Task: estimate the MS1 result for Zr4NiGe [I422, No. 97].
Answer: theoretical band gap 0.0 eV

Q: What does HSE06 give for a (001) film of RbAgS3 (about 10 Å thick (on the ordered crystal's own axes), with Te for the outermost S)?
A: The theoretical band gap is 2.2 eV.

Task: estimate the TASK result for a 2D form of ScAgP2Se6 [P-31c, No. 163] (N = 2 layers).
Answer: theoretical band gap 2.4 eV

Task: estimate the PBEsol result for BaSr2Zn (110) [P4mm, No. 99] (5.7 Å thin film).
Answer: theoretical band gap 0.0 eV

Q: What does vdW-DF-C09 give for LaCuO3 (100) [Pbcm, No. 57] (8.0 Å thin film)?
A: The theoretical band gap is 0.6 eV.

Q: What does PBEsol+DMFT give for ordered Ni2BiSbAs0.5P1.5 [P1, No. 1]?
A: The theoretical band gap is 0.0 eV.

Task: estimate the HSE06 result for TaNbWSi6 (100) [Fmm2, No. 42] (6.9 Å thin film).
Answer: theoretical band gap 0.0 eV

Task: estimate the BLYP result for TaAu4 [I4/m, No. 87].
Answer: theoretical band gap 0.0 eV

Q: What does HSE06 give for the (101) surface of Fe2CoB2 [P4/mbm] (5.0 Å film)?
A: The theoretical band gap is 0.0 eV.

Q: What does HSE06 give for Zr2Se [P6_3/mmc, No. 194]?
A: The theoretical band gap is 0.0 eV.

Q: What does N12 give for Cr4Ni [Fmmm, No. 69]?
A: The theoretical band gap is 0.0 eV.

Q: What does HSE06 give for Cs4RuO4 (010) [C2/m, No. 12] (13.2 Å thin film)?
A: The theoretical band gap is 1.7 eV.

Task: estimate the HSE06 result for the (101) surface of MoPt [P4/mmm] (11.3 Å film).
Answer: theoretical band gap 0.0 eV

Task: estimate the AK13 result for NaLi2Ca6N3Se3 [C2/m, No. 12].
Answer: theoretical band gap 2.0 eV

Q: What does HSE06 give for VPd5 (010) [Cmmm, No. 65] (11.4 Å thin film)?
A: The theoretical band gap is 0.0 eV.

Q: What does PBEsol give for the (110) surface of CoNiCu3Al5 [P4mm] (8.2 Å film)?
A: The theoretical band gap is 0.0 eV.

Task: estimate the PBEsol result for ordered Mg0.5Cd0.5Se0.5Te0.5 (11-20) [R3m, No. 160] (6.6 Å thin film).
Answer: theoretical band gap 1.9 eV

Task: estimate the GW (G0W0 from r2SCAN) result for a 2D form of bismuth(III) telluride (Bi2Te3) [R3m, No. 160] (N = 3 layers).
Answer: theoretical band gap 0.9 eV
Experiment gives Bi2Te3 (rhombohedral tetradymite, R-3m) a band gap of 0.14 eV (film, 10 layers, 300 K, ARPES).

Q: What does HSE06 give for ordered Cs0.5Rb0.25K0.25CdSb0.5As0.5 [P1, No. 1]?
A: The theoretical band gap is 0.6 eV.

Task: estimate the LDA result for the (001) surface of TlFeBr3 [Pnma] (7.5 Å film).
Answer: theoretical band gap 0.0 eV

Q: What does HSE06 give for fluorite-type CoSi2 [Fm-3m]?
A: The theoretical band gap is 0.0 eV.

Task: estimate the r2SCAN+rVV10 result for ordered Ba0.5Ca0.5Ni2Ge [P-6m2, No. 187].
Answer: theoretical band gap 0.0 eV

Task: estimate the HSE06 result for ordered ZrSe0.25S0.75 [I4mm, No. 107].
Answer: theoretical band gap 0.0 eV

Q: What does HISS give for Pt3Ag (11-20) [R-3m, No. 166] (4.1 Å thin film)?
A: The theoretical band gap is 0.0 eV.